With AM05, we obtain for monoclinic MgBi2O6 (C2/m) a heat of formation of -1.06 eV atom⁻¹.
Calculations on rhombohedral Nb5Ga2C3 (R-3m) with PET-OMat-S (machine-learned potential) yield an elastic modulus C44 of 130.3 GPa, an isotropic Poisson ratio (VRH) of 0.264, a speed of sound (longitudinal, polycrystalline) of 6.576 km/s, an aggregate shear-wave velocity VS of 3.724 km/s and a Debye temperature (elastic) of 510.1 K.
With MACE-MPA-0 (machine-learned potential), we obtain for tetragonal Cu2ScIn5P4S4 (I-42m) a G_Hill of 20.44 GPa, an E_Hill of 55.07 GPa, an elastic modulus C11 of 77.44 GPa, an elastic modulus C12 of 53.41 GPa, an elastic modulus C13 of 51.00 GPa and an elastic modulus C33 of 75.41 GPa.
Calculations on hexagonal GdGa2 (P6/mmm) with GGA-PBEsol yield an a-axis length of 4.188 angstrom, a unit cell dimension c of 4.072 angstrom, a crystallographic density Dx of 7.967 g cm⁻³, a ⟨dNN⟩ of 2.665 angstrom, a minimum first-shell distance around Ga of 2.418 angstrom and a longest Ga–neighbour distance in the first coordination sphere of 2.418 angstrom. When it is measured, a = 4.223, c = 4.137 Å (diffraction).
Calculations on tetragonal CdGa2SiAs4 (I-42m) with r²SCAN yield a V/N of 23.4 Å³/atom.
Calculations on BaFeS2O8 (P-3m1) (+0.75% uniaxial strain along [0001]) with r²SCAN0 yield a largest on-site spin moment of 3.679 Bohr magnetons.
With SCAN, we obtain for rhombohedral Pb2HgSnS4 (R-3m) (remark: doubtful: it includes the strain energy of another functional's geometry) a heat of formation of -0.40 eV atom⁻¹.
With HISS, we obtain for trigonal cesium hexachloroplutonate(IV) (P-3m1) a V/N of 33.5 Å³/atom. Measurements on Cs2PuCl6 (P-3m1) find a volume of 32.26 Å³/atom (diffraction).
Calculations on tetragonal PtCd8 (I4/mmm) with PET-OMAD-S (machine-learned potential) yield a lowest ω_opt(Γ) (< 0 if imaginary) of 58.03 cm^-1.
Calculations on monoclinic Se2S (P21) (4 GPa) with DD-r²SCANH yield a calculated bandgap of 1.84 eV.
With rev-vdW-DF2, we obtain for monoclinic GeC2O4 (C2/c) a V/N of 13.1 Å³/atom.
With LDA, we obtain for OsO2F4 (P61) a V/N of 11.7 Å³/atom.
With vdW-DF2, we obtain for CO2 (P42/mnm) a K0 of 15 GPa. In experiments on CO2 (I, Pa-3), the bulk modulus is 6 GPa (high-pressure phase, zero-pressure value).
Calculations on Rb2MgIBr3 (Immm) (at 4.5 GPa) with GW (G₀W₀@HSE06) yield a calculated bandgap of 6.28 eV.
With GGA-PBEsol, we obtain for ZrTaNi2Ge4 (P4mm) (+2.4% shear strain between [001] and [100]) an electronic DOS in a window of about ±0.2 eV centered on the Fermi energy of 0.752 states/eV per atom, a total energy per atom referenced to zero strain of 2.986 meV atom⁻¹ and a shear stress of 2.633 GPa.
Calculations on triclinic AuGaClBr3 (P1) with GGA-PBEsol yield an aggregate shear-wave velocity VS of 0.665 km/s and a Debye temperature (elastic) of 67.84 K.
With SOGGA, we obtain for tetragonal BaAgTeF (P4/nmm) a calculated minimum direct band gap of 1.593 eV.
Calculations on Sr2ZrTiN4 (P4mm) with HSE yield a crystallographic density Dx of 4.921 g cm⁻³, a ⟨dNN⟩ of 2.117 angstrom, an a-axis length of 3.946 angstrom, a unit cell dimension c of 8.026 angstrom and a mean first-shell distance ⟨R⟩ for the Sr site of 3.008 angstrom.
Calculations on trigonal BaSi2 (P-3m1) (+1.6% uniaxial strain along [11-20]) with SevenNet-l3i5 (machine-learned potential) yield a V/N of 26.0 Å³/atom. Measurements on unstrained BaSi2 (P-3m1) find a volume of 25.20 Å³/atom (diffraction).
Calculations on tetragonal FePt4PdSb (P4/mmm) with LDA yield an electronic DOS in a window of about ±0.4 eV centered on the Fermi energy of 0.613 states/eV per atom and a largest on-site spin moment of 3.294 Bohr magnetons.
Calculations on Y3GaO6 (Cmc21) (-1% biaxial strain in the (001) plane) with r²SCAN yield a total energy per atom referenced to zero strain of 2.674 meV atom⁻¹ and an average in-plane normal stress (+ tensile, − compressive) of -2.985 GPa.
Calculations on tetragonal Cs2GaH4F (P4/mmm) with GGA-PBEsol yield a lowest ω_opt(Γ) (< 0 if imaginary) of 49.81 cm^-1, an onset energy of strong light absorption (abs. coeff. 10/μm) of 3.637 eV, a reflectance (589 nm) of 10.58 %, a RI at 589 nm of 1.964, an optical constant k at λ = 589 nm of 0.020 and a RI at 193 nm of 1.805.
With SOGGA, we obtain for PdPtSi2 (P4mm) (-1% uniaxial strain along [100]) an electronic DOS in a window of about ±0.2 eV centered on the Fermi energy of 0.187 states/eV per atom, an average Fermi velocity of 7.327 10⁵ m/s, a total energy per atom referenced to zero strain of 0.497 meV atom⁻¹ and a uniaxial stress σ (positive in tension) of -1.003 GPa.
Calculations on tetragonal CoNi12Cu3 (P4/mmm) with EAM (force field) yield a lowest ω_opt(Γ) (< 0 if imaginary) of 82.79 cm^-1.
Calculations on tetragonal Ti8Ru (I4/mmm) (12 GPa) with SOGGA11 yield a V/N of 15.8 Å³/atom.
Calculations on ZrHf4Co (P4/mmm) (-2.4% uniaxial strain along [001]) with r²SCAN yield an electronic DOS in a window of about ±0.2 eV centered on the Fermi energy of 1.035 states/eV per atom and a uniaxial stress σ (positive in tension) of -2.085 GPa.
With vdW-DF2, we obtain for triclinic C10H18Br2N4S2Sn (P-1) (uniaxially strained by -1.2% along [010]) (remark: doubtful: the cell's symmetry or starting geometry may have kept it from a lower structure) a hole effective mass mh* harmonically averaged over directions of 3.881 mₑ.
With HSE, we obtain for tetragonal HgTa2O6 (P42/mnm) (remark: doubtful) a hole effective mass mh* harmonically averaged over directions of 1.393 mₑ.
Calculations on monoclinic ScAg3As2O8 (C2/m) with r²SCAN (remark: doubtful) yield a hole effective mass mh* harmonically averaged over directions of 3.546 mₑ.
Calculations on WPt4Ag3 (I4/mmm) with r²SCAN+rVV10 yield a V/N of 15.8 Å³/atom.
With GGA-PBEsol, we obtain for orthorhombic GdCoGe3 (Cmmm) a lowest ω_opt(Γ) (< 0 if imaginary) of 53.88 cm^-1.
With r²SCAN+D3(BJ), we obtain for rhombohedral SiBiTe3 (R-3) a V/N of 33.5 Å³/atom.